[revTPSS] Mn5Si3-type Si3Zr5 (space group P63/mcm): longitudinal speed of sound = 6.61 km/s, transverse speed of sound = 3.93 km/s, Debye temperature = 485 K [lab value: Debye temperature 434 K (calorimetric, low-temperature specific heat)]
[r2SCAN+rVV10] skutterudite IrSb3: longitudinal speed of sound = 4.72 km/s, transverse speed of sound = 2.75 km/s, Debye temperature = 309 K [lab value: longitudinal speed of sound 4675 m/s (skutterudite, 298 K, ultrasonic), transverse speed of sound 2717 m/s (skutterudite, 298 K, ultrasonic), Debye temperature 303 K (skutterudite)]
[RPBE] pyrochlore KO6Os2: longitudinal speed of sound = 6.02 km/s, transverse speed of sound = 3.53 km/s, Debye temperature = 471 K [lab value: Debye temperature 280 K (β-pyrochlore)]
[SCAN] chalcopyrite As2CdGe: longitudinal speed of sound = 4.33 km/s, transverse speed of sound = 2.38 km/s, Debye temperature = 267 K [lab value: longitudinal speed of sound 3.78 km/s, Debye temperature 241 K (calorimetric, specific heat)]
[LDA] vulcanite CuTe (space group Pmmn): longitudinal speed of sound = 2.81 km/s, transverse speed of sound = 1.58 km/s, Debye temperature = 184 K